hafnium niobium telluride (Hf2NbTe6) (P-31m) (67% unlike-species pairs, P-31m ordering) was studied in LDA, where its density of states within about 0.4 eV of the Fermi level equals 0.545 states/eV per atom.
Ni2GeS4 (Fd-3m) (-1.5% biaxial strain in the (001) plane) was studied in PBEsol, where its density of states within about 0.4 eV of the Fermi level equals 0.646 states/eV per atom, its energy relative to the unstrained cell equals 1.428 meV/atom and its mean in-plane stress, positive in tension equals -0.773 GPa.
rhombohedral Lu6MoO12 (ε_[0001] = -1%, uniaxial) was studied in r2SCAN, where its energy relative to the unstrained cell equals 1.216 meV/atom and its uniaxial stress, positive in tension equals -2.504 GPa.
gold cobalt iridium telluride (Au4Co3IrTe8) (R-3m) was studied in PBEsol, where its elastic constant C33 equals 251.8 GPa, its elastic constant C44 equals 8.63 GPa, its Poisson's ratio (Hill average) equals 0.383, its longitudinal speed of sound in a polycrystal equals 3.358 km/s, its transverse speed of sound in a polycrystal equals 1.462 km/s and its elastic Debye temperature equals 169.5 K.
Within r²SCANh, MgCdZn2S4 (I-42m) (+1.5% biaxial strain in the (001) plane) is found to have a computed band gap of 3.1 eV.
Within HSE12, strontium cadmium oxide (Sr2CdO3) (I4/mmm) is found to have a mean electron effective mass of 0.34 electron masses.
Within TASK, barium calcium bismuth bromide (BaCaBiBr) (R-3m) (ε_[1-100] = -4.5%, uniaxial) (remark: doubtful) is found to have a mean electron effective mass of 0.86 electron masses.
fct CoPt (ε_[001] = +0.5%, uniaxial) was studied in HSE06, where its density of states within about 0.2 eV of the Fermi level equals 0.422 states/eV per atom, its spin polarisation near the Fermi level equals -45.72 % and its largest spin moment on one atom equals 2.353 μB. In the lab, CoPt (P4/mmm) shows an ordered moment of 1.7 μB (for Co, on a powder).